| formula | symmetry | case | measured | method | remark | highest phonon wavenumber at q = 0 (without LO–TO splitting) [cm-1] |
|---|---|---|---|---|---|---|
| Ga6P5As | R3, no. 146 | - | - | GFN1-xTB (tight binding) | without LO-TO splitting | 330 |
| Ti3TaSi4 | Pmmm, no. 47 | - | - | MACE-MPA-0 (machine-learned potential) | without LO-TO splitting | 378 |
| Au4GeSiSb4 | Amm2, no. 38 | - | - | MACE-MPA-0 (machine-learned potential) | without LO-TO splitting | 317 |
| MgZnO2 | Cmmm, no. 65 | (001) biaxial strain, ε∥ = +1.6%, ε⊥ = 0 | - | PET-OMAD-S (machine-learned potential) | without LO-TO splitting | 560 |
| 1T-hafnium(IV) selenide | - | - | - | optB88-vdW | without LO-TO splitting | 212 |
| SrSi2 | P-3m1 | - | - | GGA-PBE | without LO-TO splitting | 402 |
| Sn2Ge5Si5 | Pm, no. 6 | - | - | GFN1-xTB (tight binding) | without LO-TO splitting | 412 |
| gallium mononitride | - | - | highest zone-centre phonon 692 cm⁻¹ (300 K, inelastic x-ray scattering) | GGA-PBEsol | without LO-TO splitting | 677 |
| Pb3HfZr2O9 | Cmmm, no. 65 | - | - | MACE-MPA-0 (machine-learned potential) | without LO-TO splitting | 777 |
| ScInN2 | P4/mmm, no. 123 | uniaxial ε_[110] = +1%, ε⊥ = 0 | - | DFT-LDA | without LO-TO splitting | 525 |
| B2AsSb | P-4m2, no. 115 | under biaxial strain of +2% in the (001) plane | - | DFT-LDA | without LO-TO splitting | 660 |
| WFe2B4 | Immm, no. 71 | - | - | PET-OMat-S (machine-learned potential) | without LO-TO splitting | 812 |